First-principles data

orthorhombic Ge$_{3}$Si$_{3}$N$_{8}$ (Imm2), uniaxial strain ∥ [100]: -4.5%, transverse dimensions constant by PET-OMat-S (machine-learned potential) → energy difference ΔE with respect to the unstrained lattice 35.88 meV per atom, applied uniaxial stress (σ > 0 for tension) -28.58 GPa
monoclinic Zn$_{4}$Te$_{3}$S (Cm), P1 ordered phase, 46% dissimilar pairs by PW91 → volume 27.6 Å³ per atom
α-Cr by LDA → C$_{44}$ 91.47 GPa, Poisson's ratio (Hill) 0.317, longitudinal wave velocity of the polycrystalline aggregate 7.703 km/s, S-wave velocity of the polycrystalline material 3.985 km/s, θ$_{D}$ from the mean sound velocity 600.8 K [experiment: C44 = 100.7 GPa (bcc, 300 K), Poisson's ratio = 0.21 (isotropic), longitudinal speed of sound = 6.5 km/s (298 K), transverse speed of sound = 4005 m/s, or 4.005 km/s (293 K), Debye temperature = 630 K (bcc)]
tetragonal Ge$_{2}$Si (I-4m2), (110) in-plane biaxial strain of +1% by LDA → energy difference ΔE with respect to the unstrained lattice 1.926 meV per atom, avg. in-plane stress (+ = tension) 1.417 GPa
CaAl2HfO6 (Imm2) by PBEsol → heat of formation -3.25 eV atom⁻¹
trigonal Hg$_{6}$S$_{2}$Se$_{3}$Te (P3m1), (0001) in-plane biaxial strain of -2% by r2SCAN → strain component in the direction normal to (0001) 1.786 %
tetragonal GaAlN$_{2}$ (P4/mmm) by PBE → lowest zone-centre optic mode frequency (negative when imaginary) 215.5 cm^-1, average electronic part of the relative permittivity 6.638 [experiment: Al0.5Ga0.5N (alloy, P63mc): electronic permittivity = 4.4 (film, in the basal plane, infrared ellipsometry)]
NbSi4C3Ge2 (P3m1) by GFN1-xTB (tight binding) → volume 14.6 Å³ per atom